DFT results

| Crystal | Space group | Method | Remark | top zone-centre optical mode [cm-1] | experiment |
|---|---|---|---|---|---|
| LaAg$_{2}$BiO$_{2}$Se$_{2}$ | P4mm | DFT (r2SCAN) | without LO-TO splitting | 425 | - |
| MnTi$_{3}$V$_{2}$(PO$_{4}$)$_{6}$ | R3 | r²SCAN+U | without LO-TO splitting | 1252 | - |
| mitrofanovite Pt$_{3}$Te$_{4}$ | - | r²SCAN+rVV10 | without LO-TO splitting | 178 | Pt3Te4 (R-3m): highest zone-centre phonon = 187.2 cm⁻¹ (film, Raman) |
| MgCr$_{5}$S$_{8}$ | I$\bar{4}$m2 | r²SCAN+U | without LO-TO splitting | 394 | - |
| CuCo$_{4}$InSe$_{8}$ | F$\bar{4}$3m | DFT (r2SCAN) | without LO-TO splitting | 293 | - |
| BaY$_{2}$GeN$_{4}$ | Cmcm | DFT (r2SCAN) | without LO-TO splitting | 788 | - |
| CaIn$_{2}$S$_{4}$ (calcium indium sulfide) | Cccm | DFT (r2SCAN) | without LO-TO splitting | 376 | - |
| Mg$_{3}$Cr$_{2}$O$_{8}$ | C222$_{1}$ | r²SCAN+U | without LO-TO splitting | 877 | - |